tetragonal sodium lanthanum oxide (I41/amd, No. 141), Cd_Na defect, 1-in-8 replacement by B3LYP (remark: doubtful) -> total magnetic moment per cell 0.500 μB, max. atomic spin moment m_s 0.096 μB
InSe (R3m), sheet, 1 layer by PBE+D3 -> ionisation energy 6.00 eV
Ni2MnFe (P4/mmm), (110) surface, 5.6 Å film by DFT (PBE) (remark: doubtful) -> DOS within ~0.2 eV of E_F 0.893 states/eV per atom, degree of spin polarisation around E_F -50.35 %
InGaNAs (R3m) by DFT (PBE) (remark: doubtful) -> Fermi-surface average of v_F 3.675 10⁵ m/s
face-centered cubic silver (111), film thickness 11.7 Å by DFT (PBEsol) -> electron work function 4.65 eV [lab value: work function = 4.6 eV (fcc, (111) face, 300 K, UPS secondary electron cutoff)]
monoclinic BaSrO2 (C2/m, No. 12), neutral V_O defect, -3.6% biaxial strain in the (11-20) plane (cubic {110}), 36-atom supercell, referenced to the pure elements by SevenNet-l3i5 (machine-learned potential) -> defect formation enthalpy ΔH_f 5.36 eV
monoclinic Ta4WTiC6 (C2/m, No. 12) by SevenNet-0 (machine-learned potential) (remark: without LO-TO splitting) -> top zone-centre optical mode 619 cm⁻¹
Ga3AlPAs3 (Amm2), neutral Al vacancy, 32-atom cell, from the pure elements by PET-OMat-S (machine-learned potential) -> defect formation enthalpy ΔH_f 3.38 eV
wurtzite CdS (P63mc), Te substituting for S, 1 in 24 by DFT (PBEsol) -> substitutional energy 0.77 eV
cubic TiTaNi4 (F-43m, No. 216) by DFT (PBE) (remark: doubtful) -> degree of spin polarisation around E_F 7.78 %
monoclinic HZO (P21/c, No. 14) by HSE03 -> calculated band gap 5.12 eV
monoclinic Ti2GeSi3 (001) (P2/c, No. 13), film thickness 4.3 Å by DFT (PBEsol) -> electron work function 4.02 eV
Sn2S3Se (Cm), sheet, 3 layers by optB86b-vdW (remark: doubtful) -> ionisation energy 6.16 eV
orthorhombic lanthanum rhodate (001) (Pnma, No. 62), film thickness 5.4 Å by DFT (PBEsol) -> surface formation energy 1.35 J/m^2
cubic VCo2Sn (Fm-3m, No. 225) by DFT (r2SCAN) -> net magnetic moment μ 0.75 Bohr magnetons per atom [lab value: saturation moment per atom = 0.302 μB (L2_1 Heusler)]
trigonal InAl2N2As (11-20) (P3m1, No. 156), film thickness 8.7 Å by DFT (PBE) (remark: doubtful: it includes the strain energy of another functional's geometry) -> surface formation energy 0.41 J/m^2
trigonal SnGeTi2O8 (P3, No. 143) by GW (G0W0@PBE) -> calculated band gap 5.99 eV
tetragonal CoRuCu2Al8 (I4/mmm, No. 139) by MACE-MPA-0 (machine-learned potential) (remark: doubtful: the cell and its end members may not have kept one structure) -> mixing enthalpy with respect to P4/mmm RuCuAl4 and P4/mmm CoCuAl4 1.149 meV atom⁻¹
orthorhombic Ta3NbO10 (Pmm2, No. 25), Re_Ta defect (7-fold site), 1-in-6 replacement by DFT (PBEsol) (remark: doubtful: the moment doesn't fit the electron count, so bands are partly filled on this k-mesh) -> total magnetic moment per cell 1.333 μB, max. atomic spin moment m_s 0.815 μB
Ga2Al3As4Sb (R3m) by optB88-vdW (remark: doubtful: it includes the strain energy of another functional's geometry) -> formation energy per atom -0.43 eV/atom
trigonal CaAlAs (11-20) (P3m1, No. 156), film thickness 7.9 Å by DFT-LDA (remark: doubtful: it includes the strain energy of another functional's geometry) -> surface formation energy 0.83 J/m^2
m-zirconia (010), film thickness 10.4 Å by rigid-ion Morse (force field) (remark: doubtful: the cell's symmetry or starting geometry may have kept it from a lower structure) -> surface formation energy 3.88 J/m^2 [lab value: ZrO2 (monoclinic, P21/c): mean surface energy = 1.9 J/m² (surface enthalpy, derived from calorimetric data)]
monoclinic Ge6SeTe5 (Cm, No. 8), neutral Ge_Te defect (site 3 of 5), vs. pure elements, 36 atoms/cell by DFT (r2SCAN) -> defect formation enthalpy ΔH_f 1.56 eV
Li2Pd4ZnSn (R-3m) by DFT (r2SCAN) -> unit-cell parameter a 4.346 Å, c lattice constant 21.32 Å